formula & symmetry & experimental value & functional & calculated electronic band gap from the dielectric-dependent range-separated hybrid DD-RSH-CAM [eV] \\
\hline
double perovskite YSr$_{2}$SbO$_{6}$ & - & - & DD-RSH-CAM & 7.40 \\
In$_{4}$Sb$_{2}$Se$_{9}$ & #11 & - & DD-RSH-CAM & 1.68 \\
rock-salt MgSe & Fm-3m & MgSe (zinc blende, F-43m): band gap = 4.05 eV (300 K) & DD-RSH-CAM & 3.10 \\
strontium zirconate (SrZrO$_{3}$) & #62 & - & DD-RSH-CAM & 6.61 \\
Bi$_{2}$OSe$_{2}$ & #129 & - & DD-RSH-CAM & 0.90 \\
Ga$_{2}$ZnGeN$_{4}$ & #31 & Ga2ZnGeN4 (alloy, P63mc): band gap = 3.02 eV & DD-RSH-CAM & 3.75 \\
RbClF & #123 & - & DD-RSH-CAM & 6.46 \\
GeSiSe$_{3}$ & #14 & - & DD-RSH-CAM & 2.32 \\
P$_{2}$Te$_{2}$O$_{9}$ & #9 & band gap = 4.3 eV & DD-RSH-CAM & 6.53 \\
NaCsTe & #129 & - & DD-RSH-CAM & 3.99 \\
AgAlO2 & Pna21 & band gap = 2.95 eV (powder) & DD-RSH-CAM & 3.90 \\
rocksalt strontium sulfide & - & band gap = 4.1 eV (298 K) & DD-RSH-CAM & 4.27 \\
Al2SiTe & I-42d & - & DD-RSH-CAM & 1.66 \\
AgBSe$_{2}$ & #122 & - & DD-RSH-CAM & 2.76 \\
BeZnGe$_{2}$N$_{4}$ & #7 & - & DD-RSH-CAM & 4.61 \\
SrSi$_{6}$N$_{8}$ & #44 & band gap = 3.6 eV (powder, diffuse reflectance edge) & DD-RSH-CAM & 5.39 \\